[DFT-PBEsol] CaPdSn in P2₁/c, #14 (remark: without LO-TO splitting): top zone-centre optical mode = 218 cm^-1
[DFT-r2SCAN] S₆SeTeZn₈ in Pm, #6: reciprocal of the direction-averaged inverse hole effective mass = 0.352 m_0
[M06-SX] wolframite-type nickel molybdate in P2/c, #13, +1.6% uniaxial strain parallel to [010]: calculated band gap = 3.88 eV; vs experiment: unstrained NiMoO4 (P2/c): band gap 1.7 eV (polycrystal, 295 K, optical reflectance edge)
[DFT-HSE06] N₂STe₂Y₄ in C2/m, #12, -0.8% uniaxial strain parallel to [001]: calculated band gap = 1.55 eV
[HSEsol] powellite (calcium molybdate), -0.8% isotropic strain within the (100) plane: calculated lowest direct band-gap energy E_dir = 4.963 eV; vs experiment: unstrained CaMoO4 (I41/a): band gap 3.87 eV (powder, optical band gap)
[DFT-r2SCAN] AlRbS₂ in P4₂/m, #84: volume = 38.2 A^3/atom
[DFT (LDA)] AlFeRu₂ in Fm3̄m, #225, parallel (FM) spin order: net magnetization = 0.70 μB/atom
[DFT-r2SCAN] C₂MgN₄Sn in R3̄m, #166: reciprocal of the direction-averaged inverse hole effective mass = 3.545 m_0, Voigt–Reuss–Hill shear modulus = 19.56 GPa, Young's modulus E in the Hill approximation = 54.18 GPa, elastic stiffness coefficient c11 = 82.80 GPa, elastic stiffness coefficient c12 = 49.64 GPa
[DFT-r2SCAN] O₃Sr₂Y in P3̄m1, #164, ordered P3m1 structure with 17% unlike-atom pairs: density ρ = 5.453 g/cm^3, ⟨d_NN⟩ = 2.487 Å, lattice parameter a = 3.540 Å, c = 17.52 Å
[DFT-r2SCAN] TiHf2TaO8 in C222 (remark: not the ground state): net magnetization = 0.08 μB/atom
[MACE-MPA-0 (machine-learned potential)] Al₂CuNi₃ in P3m1, #156, -2.4% isotropic strain within the (112̄0) plane: volume = 11.9 A^3/atom
[DFT-HSE06] Ge2Bi2Se5, sheet, -0.5% biaxial strain in its plane: calculated band gap = 1.10 eV